CaLaAg4 [Imm2, #44] | HSE06 | energy of formation: -0.3 eV/atom
Sr2Pd2FeRuGe4 [C222, #21] | SevenNet-l3i5 (machine-learned potential) | energy of formation: -0.5 eV/atom
RbCsCd2As2 [P-3m1, #164] | optB88-vdW (remark: doubtful: it includes the strain energy of another functional's geometry) | energy of formation: -0.5 eV/atom
Ba2PbS3 [P-3m1, #164] | WC | energy of formation: -1.6 eV/atom
HfPtCuSi2 [I-4m2, #119] | MACE-MPA-0 (machine-learned potential) | energy of formation: -0.6 eV/atom
MnCo2AuN [P4/mmm, #123] | r2SCAN | energy of formation: -0.2 eV/atom
Sc2S [P6_3mc, #186] | LDA | energy of formation: -1.4 eV/atom
Ba2PbSiSe6 [C2] | PBEsol | energy of formation: -1.0 eV/atom
Pb2Sn2S3Se [R3m, #160] | HSE06 | energy of formation: -0.5 eV/atom
Zr3Ru6Sn2Ge [Immm] | r2SCAN | energy of formation: -0.7 eV/atom
PbCd4Te5 [Imm2, #44] | WC (remark: doubtful: it includes the strain energy of another functional's geometry) | energy of formation: -0.3 eV/atom
LaAuZn2Sn [I4mm, #107] | SG4 | energy of formation: -0.6 eV/atom
LaBi4AgS8 [R3m, #160] | r2SCAN | energy of formation: -0.7 eV/atom
IrGe [P63/mmc] | PET-OMAD-S (machine-learned potential) | energy of formation: -0.3 eV/atom; vs measured: IrGe (Pnma): formation enthalpy -66.2 kJ/mol (by direct synthesis calorimetry)
BeZnPb2As4 [I-42m, #121] | MS0 (remark: doubtful: it includes the strain energy of another functional's geometry) | energy of formation: -0.1 eV/atom
Be2RuH6 [Fm-3m, #225] | PET-OMAD-S (machine-learned potential) | energy of formation: 0.0 eV/atom
Lu7InO12 [Pm, #6] | LDA (remark: doubtful: it includes the strain energy of another functional's geometry) | energy of formation: -3.6 eV/atom
HfW2MoSi4 [Pm] | TM (remark: doubtful: it includes the strain energy of another functional's geometry) | energy of formation: -0.4 eV/atom
MgHfRh4Zn2 [P4/mmm, #123] | GAM | energy of formation: -0.7 eV/atom
Zr3Au2In [P4/mmm, #123] | HSE06 | energy of formation: -0.5 eV/atom
RbKAu4P2 [I-4, #82] | PBEsol | energy of formation: -0.3 eV/atom
ScPd5As [P4/mmm, #123] | r2SCAN+D3(BJ) | energy of formation: -0.8 eV/atom
PdPt2As2 [R-3m, #166] | PBEsol | energy of formation: -0.3 eV/atom
Al4BSb5 [R3m, #160] | PET-MAD-S 1.6 (machine-learned potential) | energy of formation: 0.0 eV/atom